Computed values

NaCuH2S2 in C2 by GGA-PBEsol → formation energy per atom -0.36 eV atom⁻¹
rhombohedral NaHF₂ in R3̄m, #166 by GGA-PBEsol → volume per atom 11.9 Å³/atom [experiment: volume = 11.98 Å³/atom (diffraction)]
orthorhombic Hf₃Ge₃N₈ in Imm2, #44 by PET-OMat-S+D3(BJ) (machine-learned potential) → volume per atom 11.9 Å³/atom
Ge5SiN8 in F-43m by PBE+D3 (remark: doubtful: it includes the strain energy of another functional's geometry) → formation energy per atom -0.14 eV atom⁻¹
α-AlLiO₂ in R3̄m, #166, +1.5% biaxial strain in the (0001) plane by GGA-PBEsol → calculated band-gap energy 5.95 eV
tetragonal GeSc₂Se₂Te₂ in I4̄m2, #119 by DFT-LDA → volume per atom 24.4 Å³/atom
In2GaAlP4 in P-4m2, +1% biaxial strain in the (001) plane, other dimensions held by GLLB-SC → effective mass of electrons 0.14 m₀
orthorhombic Zn₂CdTe₃ in C222₁, #20, +1.5% biaxial strain in the (100) plane by GGA-PBE → volume per atom 32.0 Å³/atom
monoclinic NiPt₇ in P2/m, #10, +1% biaxial strain in the (001) plane by GGA-PBEsol → lattice parameter a 4.786 Å, lattice parameter b 2.772 Å, c lattice constant 8.999 Å, calculated density 20.14 g/cc, average nearest-neighbor distance 2.690 Å, shortest Ni nearest-neighbour distance 2.648 Å
monoclinic Al₃In₃Ag₂Co₂ in Pm, #6 by PET-OMat-S (machine-learned potential) → formation energy per atom -0.12 eV atom⁻¹
tetragonal MoOS in P4/nmm, #129 by optB88-vdW → density of states within about 0.2 eV of the Fermi energy 0.592 states/eV per atom
hexagonal V₃MnLi₂O₈ in P6₃mc, #186, +3% shear strain between [1-100] and [0001] by SCAN → magnetic moment 0.57 μB/atom
Bi2Te3 in R-3m by r2SCAN+D3(BJ) → effective mass of electrons 0.11 m₀ [experiment: electron mass = 0.58 m_e (tetradymite, density-of-states)]
BiSbSe3, sheet by GGA-PBEsol → average nearest-neighbor distance 2.800 Å, distance between the outermost atomic planes 6.927 Å, lattice parameter a 4.046 Å, lattice parameter b 7.033 Å, mean first-shell distance ⟨R⟩ for the Se site 2.914 Å
cubic V in Im3̄m, #229, at 2.5 GPa by GGA-PBEsol → lattice parameter a 2.948 Å, calculated density 6.606 g/cc, average nearest-neighbor distance 2.553 Å, shortest V nearest-neighbour distance 2.553 Å, distance from V to its farthest first-shell neighbor 2.553 Å, ΔV/V0 -1.236 % [experiment: V (Im-3m) at ambient pressure: density = 6 g/cm³ (298 K); V (bcc, Im-3m) at ambient pressure: a = 3.04 Å (298 K)]
W₃MoTe₈, nanosheet by GGA-PBE → calculated Eg (direct) 1.209 eV
orthorhombic Ta₂O₅ in Pmm2, #25, at 10 GPa by HSE06@PBE → calculated band-gap energy 4.01 eV [experiment: Ta2O5 (phase not stated): band gap = 4.0 eV (n-type)]
monoclinic Al₂CuAg in P2/m, #10, +1.2% biaxial strain in the (001) plane by EAM (force field) (remark: doubtful: it relaxed to a cell whose proportions differ from the given one's by over 8%) → volume per atom 15.8 Å³/atom
trigonal Zn₃MgO₄ in P3m1, #156 by GGA-PBE → calculated band-gap energy 1.14 eV [experiment: Zn3MgO4 (alloy, P63mc): band gap = 3.83 eV (film, optical absorption)]
Sn5STe4 in I4/mmm, -0.5% biaxial strain in the (001) plane by GGA-PBE → energy relative to the unstrained structure 0.602 meV/atom, mean in-plane stress σ∥ (positive = tensile) -0.602 GPa
Pt3Te2, sheet by revPBE → work function Φ 3.81 eV
trigonal MoWS₂Se₂ in P3m1, #156 by r²SCAN → calculated band-gap energy 0.83 eV [experiment: MoWS2Se2 (alloy, P63/mmc): optical gap = 1.74 eV (nanostructure, UV-Vis absorbance)]
tetragonal Mn₄YLa₃Ge₄ in P4mm, #99 by GGA-PBE → lattice parameter a 4.193 Å, c lattice constant 14.72 Å
tetragonal Mg₂TlRbF₆ in P4/mmm, #123 by GGA-PBEsol (remark: doubtful) → harmonic mean of the directional hole effective masses 1.380 m₀